Crystal	Space group	Case	Method	Remark	Result	observed
wurtzite MgTe	-	uniaxial strain ε = +1.6% along [0001]	PBE	-	lowest q = 0 optical phonon frequency ν_opt (minus sign if imaginary) 40.08 cm-1; average electronic part of the relative permittivity 5.542; directionally averaged long-wavelength refractive index 2.354; birefringence (n_e − n_o) 0.028	-
α-YC2	-	-	PBEsol	without LO-TO splitting	maximum zone-center phonon frequency (no LO-TO splitting) 1644 cm-1	-
cubic BaZrO3	-	P = 8 GPa, relaxed from Amm2	PET-OMat-S (machine-learned potential)	-	volume per atom 14 Å^3/atom	BaZrO3 (Pm-3m) at ambient pressure: volume = 14.73 Å³/atom (diffraction)
Ta3VS10	Pm	-	LDA	-	average electron effective mass 1.60 m_e	-
AuMnV2O7	C2	-	PET-OMat-S (machine-learned potential)	without LO-TO splitting	maximum zone-center phonon frequency (no LO-TO splitting) 830 cm-1	-
La3AgGeS7	P6_3	-	r2SCAN	-	calculated band-gap energy 2.3 eV	band gap = 2.5 eV (hexagonal)
WN	P6_3mc	uniaxial strain ε = +1% along [0001]	LDA	-	electronic DOS in a window of about ±0.4 eV centered on the Fermi energy 0.404 states/eV per atom	-
GePbCSn	P3m1	-	PBE	-	electronic DOS in a window of about ±0.2 eV centered on the Fermi energy 0.550 states/eV per atom; mean carrier speed at the Fermi energy 6.117 10⁵ m/s	-
defect chalcopyrite CdAl2Te4	I-4	-	LDA	-	lowest q = 0 optical phonon frequency ν_opt (minus sign if imaginary) 52.04 cm-1; average electronic part of the relative permittivity 8.666; directionally averaged long-wavelength refractive index 2.944	-
LaGaSc2O6	R3	-	PBE	doubtful	average electron effective mass 3.55 m_e	-
ZrTiO4	P4/mmm	-	PBE	-	volume per atom 10 Å^3/atom	-
H2PtO2	P-3m1	-	rev-vdW-DF2	-	volume per atom 9 Å^3/atom	-
CsCl-type MgRh	Pm-3m	-	PBEsol	doubtful	electronic DOS in a window of about ±0.2 eV centered on the Fermi energy 0.620 states/eV per atom	-
Ta5Co11	P4mm	-	EAM (force field)	-	Voigt–Reuss–Hill shear modulus 78.37 GPa; VRH-averaged elastic modulus E 210.8 GPa; second-order elastic constant C11 289.8 GPa; second-order elastic constant C12 207.5 GPa; second-order elastic constant C13 193.2 GPa; second-order elastic constant C33 274.6 GPa	-
CoB	Cmcm	uniaxial strain ε = +2.4% along [100]	PET-OMat-S (machine-learned potential)	without LO-TO splitting	maximum zone-center phonon frequency (no LO-TO splitting) 700 cm-1	-
HfZr2TiN4	Imm2	(001) in-plane biaxial strain of -0.75%	PBE	-	electronic DOS in a window of about ±0.2 eV centered on the Fermi energy 0.281 states/eV per atom; strain energy 2.356 meV per atom; average of the two in-plane principal stresses (tension taken as positive) -4.315 GPa	-